First-principles data

When LiPbAlBi2 (Pmmm, No. 47) is calculated with PET-OMAD-S (machine-learned potential) (remark: doubtful: it relaxed to a cell whose proportions differ from the given one's by over 8%), the volume is 31.7 Å³/atom.
When LaN3O6 (R3m) is calculated with MACE-MPA-0 (machine-learned potential) (remark: doubtful: it relaxed to a cell whose proportions differ from the given one's by over 8%), the volume is 14.1 Å³/atom.
When A15 trivanadium silicide (Pm-3n, No. 223) (under an applied pressure of 12 GPa) is calculated with PBEsol, the volume is 11.9 Å³/atom. Measurements on V3Si (Pm-3n) at ambient pressure find a volume of 13.15 Å³/atom (diffraction).
We ran PBE+U on GdCo4As2 (P4_2/mnm, No. 136) and found that its volume is 14.1 Å³/atom.